C$_{4}$F$_{6}$ (R$\bar{3}$m, no. 166), at 3 GPa by TASK => calculated minimum direct energy gap 7.028 eV
InGa$_{4}$AlN$_{6}$ (indium gallium aluminum nitride) (P3, no. 143) by PET-OMAD-S (machine-learned potential) => shear modulus (VRH average) 92.15 GPa, isotropic Young's modulus in the Voigt–Reuss–Hill (VRH) scheme 234.7 GPa, stiffness matrix element C11 307.7 GPa, stiffness matrix element C12 122.0 GPa, stiffness matrix element C13 90.22 GPa, stiffness matrix element C33 333.2 GPa
indium sulphide (Cc, no. 9), uniaxial [010] strain of -1.5% by DFT (r2SCAN) => mean atomic volume 26.3 Å³ per atom [experiment: unstrained In2S3 (R-3c): volume = 21.83 Å³/atom (diffraction)]
Fe$_{5}$Co$_{4}$Pt intermetallic (P4/mmm, no. 123) by DFT-LDA => average DOS within approximately ±0.2 eV of the Fermi level 0.839 states/eV per atom, DOS spin polarization near E$_{F}$ -59.18 %, maximum site-projected spin moment 2.800 μ_B
Ta$_{3}$NbW$_{2}$C$_{3}$ (tantalum niobium tungsten carbide) (P3m1, no. 156), P3m1 ordering, 12% unlike pairs by DFT (PBEsol) => average DOS within approximately ±0.4 eV of the Fermi level 0.348 states/eV per atom, shear modulus (VRH average) 155.8 GPa, isotropic Young's modulus in the Voigt–Reuss–Hill (VRH) scheme 395.2 GPa, stiffness matrix element C11 510.6 GPa, stiffness matrix element C12 157.8 GPa, stiffness matrix element C13 172.3 GPa
CdMnTe$_{2}$ (cadmium manganese telluride) (Cm, no. 8) by MACE-MPA-0+D3(BJ) (machine-learned potential) => mean atomic volume 33.3 Å³ per atom
rocksalt magnesium monosulfide by DFT (r2SCAN) => harmonic mean of the directional hole effective masses 0.526 m₀
SrCu2GeS4 (P3221), +4.5% uniaxial strain along [11-20] by hybrid DFT (HSE06) => calculated E$_{gap}$ 2.40 eV [experiment: unstrained SrCu2GeS4 (trigonal): band gap = 2.8 eV]
USn intermetallic (R$\bar{3}$m, no. 166), uniaxial [0001] strain of +1.6% by DFT (r2SCAN) => mean atomic volume 24.1 Å³ per atom
HNiOCl (Cm, no. 8), ferromagnetic alignment by evGW@r²SCAN => calculated E$_{gap}$ 6.06 eV
BaFeSbO$_{6}$ (P312, no. 149) by PBEsol+DMFT => calculated E$_{gap}$ 2.04 eV
CsScS2 (P63/mmc) by DFT (PBEsol) (remark: doubtful) => lattice parameter c 15.63 Å
Sr$_{2}$TaO$_{4}$ (strontium tantalum oxide) (I4/mmm, no. 139), uniaxially strained by +3% along [100], zero transverse strain by MS-B86bl => average DOS within approximately ±0.2 eV of the Fermi level 0.380 states/eV per atom, strain energy per atom 9.956 meV per atom, uniaxial normal stress (compression negative) 7.000 GPa
TiMnRh2 (P4/mmm) by SCAN (remark: not the ground state) => average DOS within approximately ±0.2 eV of the Fermi level 0.482 states/eV per atom, Fermi-surface average of v$_{F}$ 4.148 10⁵ m/s, DOS spin polarization near E$_{F}$ 10.86 %, maximum site-projected spin moment 3.793 μ_B
silver indium ditelluride (Pmc2$_{1}$, no. 26) by SevenNet-l3i5 (machine-learned potential) => mean atomic volume 35.1 Å³ per atom [experiment: AgInTe2 (I-42d): volume = 33.02 Å³/atom (diffraction)]
YCuF$_{6}$ (yttrium copper fluoride) (R$\bar{3}$m, no. 166) by BLYP (remark: doubtful) => mean atomic volume 11.8 Å³ per atom